Simulation summary

compound & symmetry & system & experimental value & functional & remark & result \\
\hline
triclinic cadmium disulfate & P-1 & - & - & PBEsol & doubtful & hole conductivity effective mass (directional harmonic mean) 3.414 m_e \\
HfTi2Cr2N5 & R3m & -3.6% biaxial strain in the (10-10) plane & - & r²SCAN & - & calculated band-gap energy 0.0 eV \\
rhombohedral Sr3Bi2O8 & R-3m & on the lattice of Sr3V2O8 & - & evGW0@PBEsol & - & calculated band-gap energy 3.3 eV \\
tetragonal lithium oxide & P42/mnm & - & - & MACE-MPA-0 (machine-learned potential) & - & elastic stiffness coefficient c44 53.89 GPa; Poisson's ratio (Hill) 0.292 \\
Co2NiSn & P4/mmm & - & - & SevenNet-0 (machine-learned potential) & - & enthalpy of formation 0.0 eV per atom \\
hexagonal LuAgSi & P-62m & - & a = 6.923, c = 4.11 Å & r²SCAN & - & lattice constant a 6.909 Å; lattice constant c 4.119 Å; volumetric mass density 9.096 g cm⁻³; nearest-neighbor distance averaged over all atoms 2.727 Å; smallest first-neighbour distance of silver 2.633 Å; first-shell Ag bond distance (max.) 3.256 Å \\
cubic perovskite potassium nickel trifluoride & - & - & a = 4.012 Å (perovskite, cubic or pseudocubic cell), density = 3.978 g/cm³ (perovskite, 298 K, X-ray density, X-ray powder diffraction) & r²SCAN & - & lattice constant a 3.994 Å; volumetric mass density 4.035 g cm⁻³; nearest-neighbor distance averaged over all atoms 2.162 Å; smallest first-neighbour distance of potassium 2.824 Å; first-shell K bond distance (max.) 2.824 Å \\
monoclinic La4FeCuCo2Ge8 & Cm & -3% biaxial strain in the (001) plane & - & HSE06 & - & average volume per atom 19 Å3/atom \\
orthorhombic Ge3InO & Cmcm & - & - & PBEsol & - & average volume per atom 18 Å3/atom \\
monoclinic C6H4BrNO & P21/c & at 4 GPa & C6H4BrNO (P21/c): a = 15.06 Å (290 K, X-ray diffraction, on the paper's own axes) & HSE06+D3 & - & lattice constant a 14.60 Å; b-axis length 5.910 Å; lattice constant c 6.100 Å; volumetric mass density 2.369 g cm⁻³; nearest-neighbor distance averaged over all atoms 1.209 Å; smallest first-neighbour distance of nitrogen 1.303 Å \\
orthorhombic Pb4SSe2Te & Imma & Imma order with 62% unlike pairs & - & HSE06 & - & enthalpy of formation -0.5 eV per atom \\
Ba2CoLiN & P4/mmm & - & - & PBEsol & without LO-TO splitting & highest-frequency Γ mode without LO–TO splitting 773 cm⁻¹ \\
KAgCl3 & C2/c & - & - & SCAN+rVV10 & - & relative energy vs. the R-3c polymorph 42.53 meV per atom \\
tetragonal Ba2FePbF6 & P4/mmm & - & - & PBEsol & - & enthalpy of formation -2.2 eV per atom \\
tetragonal Hf3Cu & P4/mmm & - & - & SevenNet-0 (machine-learned potential) & without LO-TO splitting & highest-frequency Γ mode without LO–TO splitting 133 cm⁻¹ \\
hexagonal TaZrSe2 & P63/mmc & - & - & SevenNet-l3i5 (machine-learned potential) & - & average volume per atom 23 Å3/atom \\
monoclinic Ag5Si3 & C2/m & - & - & r²SCAN & - & volumetric mass density 7.476 g cm⁻³; nearest-neighbor distance averaged over all atoms 2.567 Å; lattice constant a 13.16 Å; b-axis length 2.767 Å; lattice constant c 7.976 Å; angle between the a and c axes of the conventional cell 107.5 degrees \\
orthorhombic HgZnSe2 & Pmc21 & - & - & LDA & - & calculated band-gap energy 0.0 eV \\
tetragonal AgCuAl2S4 & I-42m & - & - & HSE06 & - & CBM effective mass 0.25 m_e \\
trigonal ReW3Se7Te & P3m1 & - & - & r²SCAN+D3(BJ) & - & enthalpy of formation -0.4 eV per atom \\
monoclinic Li2CdGeSe3Te & Cm & - & - & TASK & doubtful & hole conductivity effective mass (directional harmonic mean) 0.999 m_e \\
BaSrMgGa2Bi4 & Cm & - & - & r²SCAN & - & average first-shell bond length around the Bi site 2.913 Å \\
orthorhombic CH3SiNO & Pnma & at 6 GPa & - & MACE-MPA-0+D3(BJ) (machine-learned potential) & - & average volume per atom 10 Å3/atom \\
Be3Cd3SeTe5 & P3m1 & on the lattice of Be3Zn3SeTe5 & - & PBEsol & - & nearest-neighbor distance averaged over all atoms 2.414 Å; ⟨dNN⟩ (Cd site, 4-fold coordination) 2.626 Å \\
NaCaSbCl6 & P312 & - & - & BLYP & - & enthalpy of formation -1.9 eV per atom \\
Mg2Mo4NiRh5 & I4/mmm & -2% biaxial strain in the (001) plane & - & GAM & - & density of states N(E) averaged over approximately EF ± 0.4 eV 0.702 states/eV per atom \\
Ba2CuNi3P8 & P-4m2 & - & - & PET-MAD-S 1.6 (machine-learned potential) & - & average volume per atom 18 Å3/atom \\
CsLuO2 & R-3m & - & - & r²SCAN0 & - & calculated band-gap energy 4.8 eV \\
cubic zirconia & Fm-3m & - & - & LDA & doubtful: it includes the strain energy of another functional's geometry & relative energy vs. the Pbcn polymorph -30.47 meV per atom \\
orthorhombic LaNi2Ge & Cmcm & - & - & r²SCAN & - & lattice constant a 4.082 Å; b-axis length 17.35 Å; lattice constant c 4.042 Å; volumetric mass density 7.634 g cm⁻³; nearest-neighbor distance averaged over all atoms 2.553 Å; smallest first-neighbour distance of germanium 2.362 Å \\
monoclinic Zr4Ir4Si3Ge & Pm & - & - & WC & - & density of states N(E) averaged over approximately EF ± 0.4 eV 0.543 states/eV per atom \\
ZrTiTa2N4 & Pmm2 & +2% biaxial strain in the (001) plane & - & PET-OMAD-S (machine-learned potential) & - & average volume per atom 11 Å3/atom \\